| Compound | Symmetry | Case | expt. | Method | Theoretical Eg (direct) [eV] |
|---|---|---|---|---|---|
| pyrite-type HAlO2 | - | started as P213 | - | HSE06@PBE | 7.336 |
| SnWO5 | I4mm, #107 | - | - | vdW-DF-cx | 1.867 |
| ordered MoSe1.25Te0.75 | P3m1, #156 | +2.4% biaxial strain in the (0001) plane | - | HSE06@PBE | 1.194 |
| TlGaSeTe | Cm, #8 | - | - | HSE06 | 0.569 |
| ordered Hf0.5Zr0.5Se2 | P-4m2, #115 | - | - | vdW-DF-C09 | 0.399 |
| GaAs | - | - | band gap 1.4 eV (cubic, 298 K) | HSE06 | 1.261 |
| ordered ZnS0.5Te0.5 | P-4m2, #115 | - | - | HSE06@PBE | 1.742 |
| InGa3O6 | Cm | - | In0.5Ga1.5O3 (alloy, monoclinic beta-Ga2O3 type (dominant), C2/m): band gap 4.55 eV (film) | HSE06@PBE | 3.301 |
| Ba2ZrS4 | I4/mmm | - | - | HSE06@PBE | 1.886 |
| Li6PBi | P-6m2, #187 | +1.5% biaxial strain in the (0001) plane | - | LDA (VWN) | 1.038 |
| NaLiClBr | R3m, #160 | at 1 GPa | - | HSE06@PBE | 5.710 |
| ordered GaSe0.5S0.5 | P-3m1, #164 | - | - | GW (G₀W₀@PBEsol) | 2.155 |